## YBi14MoAs8S12 (Cm)
mBJ results
band gap calculated with the modified Becke–Johnson potential: 0.67 eV

## InGaN2 (P-4m2)
mBJ results
band gap calculated with the modified Becke–Johnson potential: 1.17 eV
experiment: In0.5Ga0.5N (alloy, wurtzite, P63mc): band gap = 1.75 eV (film, 295 K, optical absorption)

## BaMg5Ge3 (Pnma)
mBJ results
band gap calculated with the modified Becke–Johnson potential: 0.26 eV